Calculated properties

| Compound | Space group | System | Functional | Remark | Result | measured |
|---|---|---|---|---|---|---|
| triclinic BiCuBaTe3 | P-1, No. 2 | point defect Sb_Bi, 1 in 6 | HSE06 | doubtful: it includes the strain energy of another functional's geometry | substitutional energy 0.42 eV | - |
| orthorhombic TiHfSi4 | Pmma, No. 51 | point defect H_i^{0}, 48-atom cell, from the pure elements | r²SCAN | - | formation energy 1.14 eV | - |
| hexagonal VTa3N4 | P-6m2, No. 187 | (11-20) surface, 7.2 Å film | r2SCAN+D3(BJ) | doubtful | theoretical electronic band gap 0.00 eV | - |
| orthorhombic Ca3SiO | Imma, No. 74 | point defect Se_Si, 1 in 6 | HSE06 | - | theoretical largest eigenvalue gap in the neighborhood of the Fermi level 0.682 eV; theoretical HOMO-LUMO energy gap ΔE_HL 0.000 eV | undoped Ca3SiO (Imma): band gap 0.87 eV (powder, diffuse reflectance) |
| orthorhombic Cd3HgS4 | Amm2, No. 38 | - | r²SCAN | - | mean atomic volume 25.6 Å³ per atom | - |
| Mn3Fe8Si5 | Pm-3m | - | optB86b-vdW | - | density of states N(E) averaged over approximately E_F ± 0.4 eV 0.675 states/eV per atom; spin polarisation in the vicinity of the Fermi level 80.33 %; maximum atom-resolved spin moment 2.468 Bohr magnetons | - |
| rhombohedral KFrI2 | R-3m, No. 166 | - | PET-MAD-S 1.6 (machine-learned potential) | - | mean atomic volume 53.6 Å³ per atom | - |
| trigonal Zn4Mg4S5Se3 | P3m1, No. 156 | point defect In_Zn (site 4 of 4), 1 in 12 | r²SCAN | doubtful | net magnetic moment of the simulation cell (spin only) 0.094 Bohr magnetons; maximum atom-resolved spin moment 0.008 Bohr magnetons | - |
| TaTe4 | C2/c | In substituting for Ta, 1 in 6 | r²SCAN | doubtful: it includes the strain energy of another functional's geometry | substitutional energy 1.82 eV | - |
| 4Hc-TaSe2 | P63mc | Ge substituting for Se (site 2 of 4), 12.5% Ge | LDA | - | density of states N(E) averaged over approximately E_F ± 0.4 eV 0.617 states/eV per atom | - |
| tetragonal Heusler CoRh2Sb | - | (100) surface, 3.9 Å film | HSE06 | - | density of states N(E) averaged over approximately E_F ± 0.2 eV 0.383 states/eV per atom; spin polarisation in the vicinity of the Fermi level 3.63 %; maximum atom-resolved spin moment 2.372 Bohr magnetons | - |
| tetragonal Au8Pd | I4/mmm, No. 139 | (110) surface, 12.2 Å film | r²SCAN | doubtful | density of states N(E) averaged over approximately E_F ± 0.2 eV 0.254 states/eV per atom | - |
| cubic InAuSb | F-43m, No. 216 | point defect Sb_Au^{0}, 48-atom cell | optB88-vdW | - | density of states N(E) averaged over approximately E_F ± 0.4 eV 0.496 states/eV per atom | - |
| monoclinic InPt2SrSb | P2_1/m, No. 11 | (100) surface, 9.4 Å film | r2SCAN+SOC | doubtful: it includes the strain energy of another functional's geometry | surface energy per unit area 0.78 J/m^2 | - |
| monoclinic La4CSe3 | P2/c, No. 13 | (110) surface, 10.7 Å film | r2SCAN+D3(BJ) | - | vacuum work function 2.34 eV | - |
| C14 Co2Ta | P6_3/mmc, No. 194 | - | LDA | - | density of states N(E) averaged over approximately E_F ± 0.4 eV 1.487 states/eV per atom; spin polarisation in the vicinity of the Fermi level -8.21 %; maximum atom-resolved spin moment 0.660 Bohr magnetons | - |
| cubic MnRbCsI6 | F-43m, No. 216 | - | AM05+U | - | total magnetic moment per atom 0.40 μ_B/atom | - |
| orthorhombic Zn3HgCdSe5 | Imm2, No. 44 | (100) surface, 4.1 Å film | r²SCAN | doubtful: it includes the strain energy of another functional's geometry | surface energy per unit area 0.28 J/m^2 | - |
| orthorhombic Sn2Al2GaRhSc3 | Amm2, No. 38 | (010) surface, 6.0 Å film | HSE06 | - | vacuum work function 4.00 eV | - |
| triclinic CdCu2GeSe2Te2 | P1, No. 1 | - | HSE06 | - | lattice parameter a 5.989 angstrom; cell length b 6.003 angstrom; lattice parameter c 7.130 angstrom; theoretical density 5.785 g cm⁻³; average nearest-neighbor distance ⟨d_NN⟩ 2.495 angstrom; avg. distance from Ge to its 4 NNs 2.504 angstrom | - |
| rhombohedral La2MgGeO6 | R-3, No. 148 | point defect Nb_Ge, 1 in 4 | PBEsol | - | substitutional energy -1.55 eV | - |
| cubic PtMn3 | Pm-3m, No. 221 | (111) surface, 6.2 Å film | HSE06 | doubtful | total magnetic moment per atom 3.12 μ_B/atom | - |
| In4AlPSb4 | Imm2 | (010) surface, 11.2 Å film | HSE06 | - | surface energy per unit area 0.46 J/m^2 | - |
| monoclinic CdZn3S4 | Pm, No. 6 | - | HSE06 | - | alloy formation enthalpy from the R3m parent compounds CdS and ZnS 17.58 meV/atom | - |
| trigonal Ni2CoMo2Si4 | P-3m1, No. 164 | (10-10) surface, 9.8 Å film | HSE06 | - | theoretical electronic band gap 0.00 eV | - |
| Sr6Co2C6P5N | Pm | - | r²SCAN | doubtful | harmonic mean of the directional hole effective masses 1.081 m0 | - |
| tetragonal Ra2TeF2 | I4/mmm, No. 139 | (100) surface, 8.9 Å film | HSE12s | - | theoretical electronic band gap 0.84 eV | - |
| Ga7As4Sb3 | Cm | neutral Ga vacancy (site 3 of 7), 28-atom cell | r²SCAN | - | average displacement of first-nearest-neighbor atoms away from the defect site -0.337 angstrom; maximum host-atom displacement 0.819 angstrom | - |
| cubic CuMgP | F-43m, No. 216 | (110) surface, 6.1 Å film | PBEsol | - | vacuum work function 3.83 eV | - |
| monoclinic Fe4Mn3 | C2/m, No. 12 | (110) surface, 3.8 Å film | MEAM (force field) | - | surface energy per unit area 1.95 J/m^2 | - |
| orthorhombic InSc4Y2N7 | Imm2, No. 44 | point defect V_N^{0} (site 1 of 7), 28-atom cell | r²SCAN | - | average displacement of first-nearest-neighbor atoms away from the defect site 0.051 angstrom; maximum host-atom displacement 0.091 angstrom | - |
| TiNbSi2As2 | P4mm | neutral As vacancy (next to 4 As, 4 Nb and 1 Ti), 24-atom cell | PBEsol | - | density of states N(E) averaged over approximately E_F ± 0.4 eV 0.408 states/eV per atom | - |